Zn3MgO4 in Pmc21, N incorporated on the O sublattice (N_O) (site 3 of 4), sublattice concentration 1/16 by HSE06 (remark: doubtful) => computed max. energy gap near EF 1.521 eV [expt.: Mg0.25Zn0.75O (alloy, wurtzite, P63mc): band gap 3.8 eV (film, 300 K, optical absorption)]
RbK2Mn2F7 in I4/mmm, Fe substituting for Mn, 1 in 4 by HSE06 (remark: not the ground state) => computed max. energy gap near EF 3.506 eV, computed E_gap (HOMO-LUMO) 3.506 eV, total spin magnetic moment of the cell 19 μB, max. atomic spin moment ms 4.440 μB
scheelite-type BaMoO4 in I41/a, Ni substituting for Mo, 1 in 4 by HSE06 => computed max. energy gap near EF 1.785 eV, computed E_gap (HOMO-LUMO) 1.785 eV, total spin magnetic moment of the cell 4 μB, max. atomic spin moment ms 1.205 μB [expt.: BaMoO4 (I41/a): optical gap 4.43 eV (at an unstated temperature, by optical absorption, on a single crystal)]
Al7P5Sb2 in Cm by r²SCAN => computed max. energy gap near EF 0.408 eV, computed E_gap (HOMO-LUMO) 0.408 eV
Ga6P3As2Sb in Cm, Sn incorporated on the As sublattice (Sn_As) (site 2 of 2), sublattice concentration 1/6 by HSE06 => computed max. energy gap near EF 0.548 eV, computed E_gap (HOMO-LUMO) 0.000 eV
Ca8SrSb6 in R-3, neutral Sb vacancy (V_Sb), cell size N_atoms = 30 by DD-RSH-CAM => computed max. energy gap near EF 0.603 eV, computed E_gap (HOMO-LUMO) 0.355 eV, total spin magnetic moment of the cell 1 μB, max. atomic spin moment ms 0.097 μB
wurtzite GaAs, Ta incorporated on the Ga sublattice (Ta_Ga), sublattice concentration 1/24 by r2SCAN50 => computed max. energy gap near EF 3.648 eV, computed E_gap (HOMO-LUMO) 3.648 eV, total spin magnetic moment of the cell 2 μB, max. atomic spin moment ms 1.253 μB [expt.: undoped GaAs (phase not stated): band gap 1.4 eV (cesiated surface)]
La3Cu3Sb4 in I-43d, Y substituting for La, 1 in 12 by RS-DDH => computed max. energy gap near EF 0.398 eV, computed E_gap (HOMO-LUMO) 0.398 eV
Cd2As3I in C2/c, Se incorporated on the I sublattice (Se_I), dopant: Se, 16.7% by GGA-PBEsol => computed max. energy gap near EF 0.619 eV, computed E_gap (HOMO-LUMO) 0.000 eV
cubic perovskite SrSiO3, Mo incorporated on the Sr sublattice (Mo_Sr), sublattice concentration 1/7 by HSE06 (remark: doubtful) => computed max. energy gap near EF 2.022 eV
Sr2SeBr2, two-dimensional crystal by GGA-PBEsol => computed max. energy gap near EF 3.386 eV, computed E_gap (HOMO-LUMO) 3.386 eV
AlGa2InAs4 in Amm2, Sn incorporated on the In sublattice (Sn_In), sublattice concentration 1/8 by HSE06 => computed max. energy gap near EF 1.088 eV, computed E_gap (HOMO-LUMO) 0.000 eV
Zn3CdS2Se2 in R3m, Bi incorporated on the Zn sublattice (Bi_Zn) (next to 4 S), sublattice concentration 1/12 by r²SCAN => computed max. energy gap near EF 0.965 eV, computed E_gap (HOMO-LUMO) 0.147 eV
Ge6SnSe8, neutral Se vacancy (V_Se) (next to 2 Ge and 1 Sn) in a sheet, cell size N_atoms = 30 by HSE06 => computed max. energy gap near EF 1.304 eV, computed E_gap (HOMO-LUMO) 1.304 eV
Ga2In2P3As in Amm2 by optB86b-vdW => computed max. energy gap near EF 0.516 eV, computed E_gap (HOMO-LUMO) 0.516 eV
CdZn31S20Te12 in P3m1 by HSE06 => computed max. energy gap near EF 1.125 eV, computed E_gap (HOMO-LUMO) 1.125 eV
SnCaK2O4 in P2/m, S incorporated on the O sublattice (S_O) (next to 1 Ca and 2 Sn), sublattice concentration 1/16 by r²SCAN => computed max. energy gap near EF 2.616 eV, computed E_gap (HOMO-LUMO) 2.616 eV
In5GaSb6 in Pmm2, P substituting for Sb (site 3 of 4), 1 in 12 by HSE06 => computed max. energy gap near EF 0.335 eV, computed E_gap (HOMO-LUMO) 0.335 eV
Zn3Cd2Mg3Se8 in Pm by DD-PBE0 => computed max. energy gap near EF 2.488 eV, computed E_gap (HOMO-LUMO) 2.488 eV
ZnCdMg2O4 in Pm, Ga incorporated on the Cd sublattice (Ga_Cd) (site 1 of 2), sublattice concentration 1/4 by HSE06 => computed max. energy gap near EF 2.357 eV, computed E_gap (HOMO-LUMO) 0.000 eV
In3Se2S in C2/m, neutral antisite Se on the S sublattice (Se_S), cell size N_atoms = 36 by mBEEF => computed max. energy gap near EF 1.473 eV, computed E_gap (HOMO-LUMO) 1.473 eV
Ba2LaNbO6 in C2/m, Cd substituting for Nb, 1 in 4 by r²SCAN (remark: doubtful) => computed max. energy gap near EF 2.923 eV
Ag3PS4 in Pmn21 by optB86b-vdW => computed max. energy gap near EF 0.999 eV, computed E_gap (HOMO-LUMO) 0.999 eV [expt.: optical gap 2.43 eV (at room temperature, by diffuse reflectance)]
Cu2BaGeS3Se in P1 by LC-ωPBE+SOC => computed max. energy gap near EF 6.543 eV, computed E_gap (HOMO-LUMO) 6.543 eV
Ga2ZnO4 spinel, Ti incorporated on the Zn sublattice (Ti_Zn), dopant: Ti, 25% by r²SCAN (remark: doubtful: the moment doesn't fit the electron count, so bands are partly filled on this k-mesh) => computed max. energy gap near EF 3.229 eV, computed E_gap (HOMO-LUMO) 0.000 eV
Mg5Zn3O8 in F222 by LAK => computed max. energy gap near EF 3.723 eV, computed E_gap (HOMO-LUMO) 3.723 eV
ZrW2O8 in Pmn21 by HISS => computed max. energy gap near EF 5.845 eV, computed E_gap (HOMO-LUMO) 5.845 eV [expt.: ZrW2O8 (P213): band gap 4.0 eV]
Pt6Cs12CP11 in P1 by B3LYP => computed max. energy gap near EF 1.190 eV, computed E_gap (HOMO-LUMO) 1.190 eV, max. atomic spin moment ms 0.225 μB
Zn3Hg3Se2Te4 in Pmm2 by HSE06 => computed max. energy gap near EF 0.621 eV, computed E_gap (HOMO-LUMO) 0.621 eV
YSrF5 in C2/c by HSE06 => computed max. energy gap near EF 9.461 eV, computed E_gap (HOMO-LUMO) 9.461 eV
VInCaF6 in P312, neutral H at an interstitial site (H_i), cell size N_atoms = 27 by HSE06 (remark: doubtful) => computed max. energy gap near EF 1.746 eV
CsFe2S3 in C2/m, neutral Fe vacancy, 24-atom cell by HSE06 => computed max. energy gap near EF 1.165 eV, computed E_gap (HOMO-LUMO) 0.699 eV, total spin magnetic moment of the cell 2 μB, max. atomic spin moment ms 3.358 μB